Simulation summary

ordered Cd0.2Zn0.8Se (R3m), (0001) plane strained biaxially by -0.5% | WC | CBM effective mass: 0.09 m_e
In2GaAs3 (Cc) | DFT-PBE | volume per atom: 28 Å3/atom
NiAs-type chromium monotelluride (P63/mmc), +2% axial strain along [11-20] at fixed cross-section | DFT-HSE06 | maximum local spin moment: 3.938 μ_B [measured: unstrained CrTe (NiAs type, P63/mmc): ordered moment 2.45 μB (for Cr)]
hafnium silicate (P2) | DFT-PBE | CBM effective mass: 0.59 m_e
ordered Cd2MnS1.5Se1.5 (P3m1) | PET-OMat-S (machine-learned potential) | E_f: -0.6 eV per atom
Zr3VB4 (Pm) | DFT-PBEsol | density of states within about 0.2 eV of the Fermi energy: 0.620 states/eV per atom
InGaTe2 (P-6m2) | DFT (LDA) | E_f: -0.3 eV per atom
PtNi3Ge2Si2 (Pm), +4.5% equibiaxial strain in (001), other strain components zero | SevenNet-0 (machine-learned potential) | E(ε) − E(0): 49.73 meV atom⁻¹ | average in-plane stress (tensile positive): 11.68 GPa
half-Heusler TaFeSb (F-43m) | DFT (LDA) | CBM effective mass: 0.34 m_e
ordered Zr0.2Ti0.8N (Immm) | GFN1-xTB (tight binding) | volume per atom: 9 Å3/atom
ordered Ta1.5Nb1.5CN2 (Pm), (010) plane strained biaxially by -0.5% | DFT-PBE | cell length a: 5.197 Å | unit-cell parameter b: 5.881 Å | c-axis length: 5.273 Å | mass density: 10.67 g/cm3 | nearest-neighbor distance averaged over all atoms: 2.094 Å | shortest bond length from Ta to its first coordination sphere: 2.036 Å
Fe3Co3Zn2C2 (P4mm) | SevenNet-l3i5 (machine-learned potential) | elastic stiffness c44: 32.16 GPa | ν_H: 0.374 | aggregate compressional wave velocity V_P: 5.779 km/s | polycrystalline transverse sound velocity: 2.592 km/s | elastic Debye temperature θ_D: 395.9 K
ordered Cd0.5Zn0.5O (Pmc21), uniaxial strain ε = +3% along [001] | mBJ | calculated E_g^dir: 1.754 eV
V2Sn2S7Se (P3m1) | PET-OMat-S+D3(BJ) (machine-learned potential) | Hill shear modulus: 22.64 GPa | modulus of elasticity (Hill average): 56.71 GPa | elastic stiffness c11: 114.2 GPa | elastic stiffness c12: 28.58 GPa | elastic stiffness c13: 14.76 GPa | elastic stiffness c33: 42.31 GPa
Y3Ni13B2 (P6/mmm), pressure: 1.5 GPa | DFT (LDA) | magnetic moment: 0.0 μB per atom [measured: Y3Ni13B2 (phase not stated) at ambient pressure: saturation moment per atom 0.0139 μB (5 K, in 5 T, weak ferromagnetism)]
wurtzite aluminum antimonide, +2.25% equibiaxial strain in (0001), other strain components zero | AM05 | calculated VBM–CBM gap: 0.8 eV [measured: unstrained AlSb (F-43m): band gap 1.62 eV (300 K)]
HgZnS2 (P3m1), at 3 GPa | DFT-PBE (remark: without LO-TO splitting) | highest Γ-point phonon frequency: 329 cm⁻¹
InGaTe3 (P63/mmc) | DFT-PBE | mass density: 5.669 g/cm3 | nearest-neighbor distance averaged over all atoms: 2.859 Å | cell length a: 4.618 Å | c-axis length: 18.00 Å | mean first-shell distance at the Te site: 2.947 Å
Ta3Nb4Ru7 (P4mm) | PET-OMat-S (machine-learned potential) | volume per atom: 16 Å3/atom
Ba2ZnBi2 (Ibam) | DFT-PBE | volume per atom: 39 Å3/atom [measured: volume 36.96 Å³/atom (200 K, diffraction)]
RuNi (R-3m) | optB88-vdW | density of states within about 0.2 eV of the Fermi energy: 1.423 states/eV per atom | average v_F: 3.525 10⁵ m/s
K2SnBrClI4 (I4mm) | DFT-PBEsol (remark: without LO-TO splitting) | highest Γ-point phonon frequency: 268 cm⁻¹
indium (R-3m) | DFT-PBE (remark: doubtful) | density of states within about 0.4 eV of the Fermi energy: 0.463 states/eV per atom
TaV2MoCN3 (P3m1) | DFT-PBEsol (remark: doubtful: it includes the strain energy of another functional's geometry) | E_f: -0.9 eV per atom